DFT results

PET-OMat-S (machine-learned potential) predicts that tetragonal FeBa2O2F2 in I4/mmm (fixed Sr2FeO2F2 cell) (remark: without LO-TO splitting) has a highest phonon wavenumber at q = 0 (without LO–TO splitting) of 473 cm-1. r²SCAN+D3(BJ) predicts that monoclinic GaInAt6 in C2 (remark: without LO-TO splitting) has a highest phonon wavenumber at q = 0 (without LO–TO splitting) of 158 cm-1. SevenNet-l3i5 (machine-learned potential) gives hexagonal Ni6YP4 in P-6m2 (remark: without LO-TO splitting) a highest phonon wavenumber at q = 0 (without LO–TO splitting) of 356 cm-1. r²SCAN+D3(BJ) predicts that monoclinic Cu2AgFrSe2 in C2/m ((010) plane strained biaxially by +2%, remaining dimensions unchanged) (remark: without LO-TO splitting) has a highest phonon wavenumber at q = 0 (without LO–TO splitting) of 328 cm-1. r2SCAN gives rhombohedral Y2CaGeO6 in R-3 (remark: without LO-TO splitting) a highest phonon wavenumber at q = 0 (without LO–TO splitting) of 685 cm-1. LDA gives monoclinic BiAl2PTe4 in P2/m (remark: without LO-TO splitting) a highest phonon wavenumber at q = 0 (without LO–TO splitting) of 246 cm-1. PBEsol predicts that ZnV2Te4 in C2/m (remark: without LO-TO splitting) has a highest phonon wavenumber at q = 0 (without LO–TO splitting) of 248 cm-1. AM05 predicts that hexagonal AuKBr2 in P63/mmc (remark: without LO-TO splitting) has a highest phonon wavenumber at q = 0 (without LO–TO splitting) of 257 cm-1. r2SCAN predicts that ScHgZnAl in F-43m (remark: without LO-TO splitting) has a highest phonon wavenumber at q = 0 (without LO–TO splitting) of 197 cm-1. As measured, unstrained MgGeO3 (R-3) has a highest zone-centre phonon of 719 cm⁻¹ (powder, 293 K, Raman spectroscopy). r2SCAN predicts that post-perovskite MgGeO3 in Cmcm (+2.25% strain along the [010] axis, no transverse cell relaxation) (remark: without LO-TO splitting) has a highest phonon wavenumber at q = 0 (without LO–TO splitting) of 742 cm-1. HSE06 predicts that orthorhombic GaCoS in Pmn21 (remark: without LO-TO splitting) has a highest phonon wavenumber at q = 0 (without LO–TO splitting) of 452 cm-1. HSE06 predicts that Au2In2Sb in P-3m1 (-3% uniaxial strain along [11-20]) (remark: without LO-TO splitting) has a highest phonon wavenumber at q = 0 (without LO–TO splitting) of 139 cm-1. r2SCAN gives trigonal Sn5Ge4Si3 in P3m1 (remark: without LO-TO splitting) a highest phonon wavenumber at q = 0 (without LO–TO splitting) of 368 cm-1. r2SCAN gives trigonal Ni2AlCu3 in P3m1 (remark: without LO-TO splitting) a highest phonon wavenumber at q = 0 (without LO–TO splitting) of 360 cm-1. LDA gives RuAl2 in Fddd (remark: without LO-TO splitting) a highest phonon wavenumber at q = 0 (without LO–TO splitting) of 476 cm-1. As measured, IrO2 (P42/mnm) has a highest zone-centre phonon of 752 cm⁻¹ (rutile, Raman scattering). PET-MAD-S 1.6 (machine-learned potential) gives IrO2 in P42/mnm (remark: without LO-TO splitting) a highest phonon wavenumber at q = 0 (without LO–TO splitting) of 761 cm-1. PBEsol predicts that orthorhombic LiAuNb in Cmme (9 GPa) (remark: without LO-TO splitting) has a highest phonon wavenumber at q = 0 (without LO–TO splitting) of 490 cm-1. r2SCAN predicts that AgCd2GaTe4 in I-42m (+1% biaxial strain in the (001) plane, other dimensions held) (remark: without LO-TO splitting) has a highest phonon wavenumber at q = 0 (without LO–TO splitting) of 189 cm-1. HISS predicts that tetragonal Zn4FeMn in P4/mmm (remark: without LO-TO splitting) has a highest phonon wavenumber at q = 0 (without LO–TO splitting) of 221 cm-1. SOGGA predicts that In4N3As in P3m1 (-3.6% uniaxial strain along [0001]) (remark: doubtful: the k-mesh, or the interpolation on it, may be too coarse; without LO-TO splitting) has a highest phonon wavenumber at q = 0 (without LO–TO splitting) of 536 cm-1. PBEsol predicts that HfAu4Al in Cmmm (remark: without LO-TO splitting) has a highest phonon wavenumber at q = 0 (without LO–TO splitting) of 195 cm-1. Experimentally, SiC (3-layer polytype, F-43m) at ambient pressure has a highest zone-centre phonon of 795 cm⁻¹ (Raman). MEAM (force field) predicts that orthorhombic SiC in Imm2 (5 GPa) (remark: without LO-TO splitting) has a highest phonon wavenumber at q = 0 (without LO–TO splitting) of 1217 cm-1. PET-OMAD-S (machine-learned potential) predicts that triclinic Ag2BaSiS3Se in P1 (remark: without LO-TO splitting) has a highest phonon wavenumber at q = 0 (without LO–TO splitting) of 501 cm-1. PBEsol predicts that V3Mo2 in R-3m (-2.25% uniaxial strain along [0001]) (remark: without LO-TO splitting) has a highest phonon wavenumber at q = 0 (without LO–TO splitting) of 278 cm-1.